At the HSE06+D3 level, CO2 (space group Pa-3) (at 1.5 GPa) shows a volume of 13.4 Å³ per atom. In experiments on CO2 (Pa-3) at ambient pressure, the volume is 14.82 Å³/atom (150 K, diffraction).
According to PBEsol+D3(BJ), cubic antiperovskite Ca3GeO (space group #221) (at 1 GPa) has a volume of 19.3 Å³ per atom. Experimentally, Ca3GeO (Pm-3m) at ambient pressure has a volume of 21.14 Å³/atom (diffraction).
At the DFT-r2SCAN level, WMo6 (space group C2/m) shows a volume of 15.7 Å³ per atom.
According to rMS-RPBEl, BaRa2Ga3Si3H3 (space group R3) has a volume of 22.0 Å³ per atom.
According to DFT-PBEsol, CaSb2Sc (space group #139) has a volume of 27.0 Å³ per atom.
At the DFT-r2SCAN level, RhNiCuAl (space group Pmmm) shows a volume of 12.2 Å³ per atom.
At the r2SCAN+rVV10 level, Ba2UZnO6 (space group Fm-3m) (+3% biaxial strain in the (001) plane) shows a volume of 15.1 Å³ per atom.
At the DFT-PBEsol level, CuZr (space group Cm) (-4.5% uniaxial strain along [001]) shows a volume of 16.8 Å³ per atom.
At the DFT-PBEsol level, Ca2Co2N3 (space group #12) shows a volume of 12.2 Å³ per atom.
According to PET-OMat-S (machine-learned potential), AsCsSb2Zn4 (space group #123) has a volume of 27.6 Å³ per atom.
At the M06-SX level, Au3NbS3Se (space group #160) shows a volume of 26.4 Å³ per atom.
According to DFT-r2SCAN, F6NbSr (space group #225) has a volume of 21.2 Å³ per atom.